hexagonal molybdenum ditelluride, ultrathin sheet, layer count 2 by HSE06@PBE => electron affinity χ 3.54 eV; vs lab value: MoTe2 (P63/mmc): electron affinity 4.14 eV (film, 5.6 nm, UPS valence edge combined with the Tauc gap)
hexagonal close-packed ruthenium, substitutional cobalt atom (CoRu), 2.78% Co doping by PBE (remark: doubtful: the k-mesh, or the interpolation on it, may be too coarse) => DOS within ~0.4 eV of E_F 0.844 states/eV per atom
ordered Ge0.4Si0.6 (C2/m) by GLLB-SC => computed band gap E_g 0.82 eV
HfTiGe2Si2 (C2) by PBEsol => minimum distance between any two atoms 2.601 Å